Simulation summary

Calculations on InGeTe2 (R-3m) with r²SCAN+rVV10 yield a V/N of 27.8 Å^3/atom. With r2SCAN, we obtain for Ti2GeSi3 (Pmma, No. 51) a V/N of 14.7 Å^3/atom. Calculations on Ba2Sc5In3O2 (I4/mmm, No. 139) with r2SCAN yield a V/N of 23.8 Å^3/atom. Calculations on FeAlCrO4 (P4_122, No. 91) with r2SCAN yield a V/N of 9.9 Å^3/atom. With r2SCAN, we obtain for ScHfN (Cmmm, No. 65) a V/N of 15.4 Å^3/atom. With r²SCAN+rVV10, we obtain for InSe3 (P1) a V/N of 28.9 Å^3/atom. With r2SCAN, we obtain for MnPd5Cd4 (P4/mmm, No. 123) a V/N of 16.5 Å^3/atom. With r2SCAN, we obtain for CsGaTe2 (C2/c, No. 15) a V/N of 40.2 Å^3/atom. In experiments on CsGaTe2 (C2/c), the volume is 38.40 Å³/atom (diffraction).